Rb2AgInBr4 (P2/m)
functional: LDA
hole mass (harmonic mean over directions): 1.347 m_e

Pt10SiGe (P-1)
functional: r²SCAN
density of states within about 0.4 eV of the Fermi level: 0.753 states/eV per atom

RbAgTe (P63/mmc)
functional: HSE06
formation energy: -0.78 eV/atom

Co₃Ag₂Al (C2/m, no. 12)
functional: PBEsol
bulk modulus: 156 GPa

Ca₆Mg₂O (Fm3̄m, no. 225)
functional: r²SCAN
volume: 29.9 Å³/atom

Sr2BiSb2 (Immm)
functional: PBEsol
formation energy: -0.81 eV/atom

In₄Au₄BiSb₃ (P4̄3m, no. 215), at the lattice parameters of In₄Ni₄BiSb₃
functional: r²SCAN
density of states within about 0.4 eV of the Fermi level: 0.427 states/eV per atom

bixbyite indium sesquioxide
functional: PBEsol
remark: without LO-TO splitting
highest zone-center phonon: 598 cm-1
observed: highest zone-centre phonon = 636 cm⁻¹ (at 10 K, by Raman spectroscopy, on a single crystal)

YAl₃C₃ (P6₃/mmc, no. 194)
functional: r2SCAN0
calculated smallest direct gap: 2.609 eV

calcium zinc oxysulfide (P6₃mc, no. 186), [112̄0] axis strained uniaxially by +0.75%
functional: SCAN+rVV10
volume: 17.1 Å³/atom

Sc₂SnSe (R3̄m, no. 166)
functional: LDA
elastic Debye temperature: 226.0 K

Ca₂AgInSe₄ (I4̄2m, no. 121)
functional: PET-OMAD-S (machine-learned potential)
formation energy: -1.02 eV/atom

Ca₄Sn₆AlZn (P1, no. 1)
functional: r²SCAN
longitudinal speed of sound in a polycrystal: 3.649 km/s
transverse speed of sound in a polycrystal: 1.792 km/s
elastic Debye temperature: 201.0 K

Co₆ZnGaSn₄ (P6/mmm, no. 191), at the lattice parameters of Co₆ZnGaGe₄
functional: GAM
calculated band gap: 0.00 eV

ScZnAlO₄ (Imma, no. 74)
functional: PET-OMat-S (machine-learned potential)
shear modulus (Hill average): 83.22 GPa
Young's modulus (Hill average): 213.1 GPa
Poisson's ratio (Hill average): 0.280
longitudinal speed of sound in a polycrystal: 7.925 km/s
transverse speed of sound in a polycrystal: 4.379 km/s
elastic Debye temperature: 653.1 K

Sr5N2S2 (C2/m)
functional: PBEsol
elastic Debye temperature: 291.6 K

delta′-dititanium nitride (I4₁/amd, no. 141), -3% (100) biaxial strain
functional: r²SCAN
density of states within about 0.2 eV of the Fermi level: 0.459 states/eV per atom
energy relative to the unstrained cell: 28.44 meV/atom
mean in-plane stress, positive in tension: -12.36 GPa

weberite strontium pyroantimonate, (001)-plane biaxial strain: -2.4%, cell clamped out of plane
functional: HSE06
calculated band gap: 3.71 eV
observed: Sr2Sb2O7 (Imma): optical gap = 4.3 eV (from a Tauc plot, at an unstated temperature, by diffuse reflectance, on a powder)

GaAl₃N₂P₂ (P3m1, no. 156), +4.5% (0001) biaxial strain
functional: LDA
energy relative to the unstrained cell: 36.88 meV/atom
mean in-plane stress, positive in tension: 7.981 GPa

YFe₂S₃ (P3̄m1, no. 164)
functional: LDA
remark: not the ground state
magnetic moment: 1.15 μB/atom

BAlIn2N3P (Amm2)
functional: r²SCAN
energy of mixing from BAl3N3P and BIn3N3P in the Amm2 structure: 64.27 meV/atom

IrRu₇ (Fm3̄m, no. 225)
functional: PBEsol
remark: without LO-TO splitting
highest zone-center phonon: 213 cm-1

BaRuAs (P4/nmm), -2% biaxial strain in the (001) plane
functional: PBEsol
lowest optical phonon at the zone centre (negative if imaginary): 64.15 cm⁻¹

TeS2 (R-3m), +2.4% uniaxial strain along [11-20]
functional: rev-vdW-DF2
lowest optical phonon at the zone centre (negative if imaginary): 76.23 cm⁻¹

CdPb₂SeTe₂ (I4̄m2, no. 119)
functional: LDA
lowest optical phonon at the zone centre (negative if imaginary): -31.22 cm⁻¹

Sn₆SiC (P3m1, no. 156), -0.75% (0001) biaxial strain
functional: LDA
density of states within about 0.2 eV of the Fermi level: 0.291 states/eV per atom

Ba₂Sc₂O₅ (C2/m, no. 12)
functional: optB86b-vdW+U
calculated smallest direct gap: 3.908 eV

IrNiCu (I4mm), at 2.5 GPa
functional: HSE06
remark: without LO-TO splitting
highest zone-center phonon: 268 cm-1

AgSn₃ (P4/mmm, no. 123)
functional: PBEsol
remark: doubtful
lowest optical phonon at the zone centre (negative if imaginary): 10.70 cm⁻¹

Ga₅N₄P (Imm2, no. 44)
functional: r²SCAN
density: 5.633 g/cm³
mean distance to the nearest neighbour: 1.989 Å
lattice constant a: 3.311 Å
lattice constant b: 16.68 Å
lattice constant c: 4.649 Å
mean distance from Ga to its 2 nearest neighbours: 1.973 Å

TaCu (Pmmn, no. 59)
functional: rSCAN
calculated band gap: 0.00 eV

CuCd2GaSe4 (I-4), -2.4% biaxial strain in the (110) plane
functional: SevenNet-l3i5 (machine-learned potential)
remark: without LO-TO splitting
highest zone-center phonon: 229 cm-1